| Compound | Space group | System | Theory | Formation energy [eV per atom] | experiment |
|---|---|---|---|---|---|
| Ag4Bi2O5 | Pnna, orthorhombic | - | HSE06 hybrid DFT | -0.53 | - |
| N3Sc2Y | P-3m1, trigonal | - | HSE06 hybrid DFT | -1.93 | - |
| Pt3SnBi2 | Cmcm | - | r2SCAN meta-GGA | -0.37 | - |
| BiS6Sc3 | Pnma, orthorhombic | - | r2SCAN+rVV10 | -1.74 | - |
| La2Sb | I4/mmm, tetragonal | - | r2SCAN+rVV10 | -1.09 | formation enthalpy = -293.8 kJ/mol (300 K, direct-reaction isoperibol calorimetry) |
| ClPb2Sb | R-3m, rhombohedral | - | HSE06 hybrid DFT | -0.46 | - |
| Bi3La5 | P63/mcm, hexagonal | - | r2SCAN meta-GGA | -1.00 | - |
| AlCoRu6 | P4/mmm, tetragonal | - | r2SCAN meta-GGA | 0.04 | - |
| N13Ta8 | Pm, monoclinic | no spin | r2SCAN meta-GGA | -1.24 | - |
| AgC4N3 | Ima2, orthorhombic | - | r2SCAN+rVV10 | 0.51 | - |
| MgNi3P2 | C2/m | - | r2SCAN meta-GGA | -0.61 | - |
| beta-VTeO4 | P21/c | - | r2SCANh | -1.89 | - |
| AsGeSe | Pnna, orthorhombic | - | HSE06+D3 | -0.18 | - |
| NaNb3O8 | Ibam, orthorhombic | - | r2SCAN meta-GGA | -2.83 | - |
| Bi4Te5S | R-3m | - | r2SCAN+rVV10 | -0.30 | - |
| CuF5Mg | C2/c, monoclinic | - | r2SCAN meta-GGA | -2.54 | - |
| Ag8Cd4MnS4Se12Sn3 | Cm, monoclinic | - | r2SCANh | -0.44 | - |
| Cu3Au-type Ir3V | - | - | r2SCAN meta-GGA | -0.54 | - |
| KLaP2S6 | P21/c, monoclinic | - | r2SCAN+rVV10 | -1.21 | - |
| As32Be15Si16Ti | I-4, tetragonal | - | r2SCAN meta-GGA | -0.28 | - |
| Ca7F48InNb8 | P-1, triclinic | - | r2SCAN meta-GGA | -3.54 | - |
| Ga2GeS | I-42d, tetragonal | - | HSE06 hybrid DFT | -0.36 | - |
| AsCuHfSi | P4/nmm, tetragonal | - | r2SCAN meta-GGA | -0.60 | - |
| HfMn2Ti6 | C2/m, monoclinic | - | r2SCAN meta-GGA | -0.05 | - |
| BrIr2La4 | R-3m, rhombohedral | - | r2SCAN+D4 | -1.06 | - |
| FNbO4Zr | Cc, monoclinic | - | r2SCAN meta-GGA | -3.29 | - |
| CdCu2Se2SiTe2 | C2, monoclinic | - | r2SCAN meta-GGA | -0.34 | - |
| KAgS | Pnma | - | r2SCAN meta-GGA | -0.81 | - |
| CuGa5Se8 | C2, monoclinic | - | r2SCAN meta-GGA | -0.66 | - |
| AsBe2P3Sn2 | C2, monoclinic | - | r2SCAN meta-GGA | -0.28 | - |
| CuGe12P3Si16 | P1, triclinic | - | r2SCAN meta-GGA | 0.02 | - |
| chalcopyrite AgInS2 | I-42d, tetragonal | - | r2SCAN meta-GGA | -0.58 | - |